Simulation summary

the study of a defect (r2SCAN, against HSE06's band edges) predicts that interstitial copper in tetragonal ZnAl₂GeN₄ in I4̄2m has a ΔHf of the defect at EF = E_VBM + Eg/2 in its most favorable growth limit of 4.23 eV and a midgap interstitial formation energy E_form relative to the elemental phase of 3.85 eV.

DFT-r2SCAN predicts that the (11-23) surface of ScNi6Ge4 in R-3m has a surface energy γ of 1.4 J/m^2.

DFT-r2SCAN gives CaScAs in I4/mmm a bulk modulus K of 60 GPa.

DFT-r2SCAN predicts that beta-NbPt₃ has a bulk modulus K of 272 GPa.

DFT-r2SCAN predicts that tetragonal TlAg₂GaSe₄ in I4̄ has a magnetization M of 0.0 μB per atom.

DFT-r2SCAN predicts that calcite-type GaBO₃ in R3̄c has an energy of the next band above the CBM at the same k-point, relative to the CBM of 2.26 eV, a minimum VB1–VB2 splitting over states near the VBM of 0.00 eV, a minimum eigenvalue of the hole effective-mass tensor of 2.09 m0, a highest hole effective mass in any crystal direction of 3.39 m0, an abs(Ev↑ − Ev↓) of 0.00 eV and a separation ΔE between the top valence band and the next lower band at the hole band edge of 0.00 eV.

DFT-r2SCAN predicts that orthorhombic MnFeAl₂ in Pmmm has a largest atomic magnetic moment of 3.29 Bohr magnetons, a μ0M of 0.00 T and an abs(P(EF)) of 0.00 %. Experiment gives MnFeAl2 (alloy, Pm-3m) a saturation moment per atom of 0.44 μB (2 K, SQUID).

r2SCAN+rVV10 predicts that monoclinic CdSnSbP in Cc has a formation enthalpy of -0.1 eV atom⁻¹.

DD-r2SCANH with spin-orbit coupling predicts that Sr2ZnSi2O7 in P-421m has a bandgap difference (lowest direct − fundamental, DD-r2SCANH) of 0.43 eV.

DFT-r2SCAN gives the (110) surface of Sc11Ge10 in I4/mmm a surface energy γ of 1.3 J/m^2.

DFT-r2SCAN gives monoclinic SrCo₂O₄ in P2₁/m a modulus of rigidity of 86 GPa and an elastic modulus of 220 GPa.

DFT-r2SCAN predicts that the (001) surface of HfTiZnN in Cmcm has a surface energy γ of 1.9 J/m^2.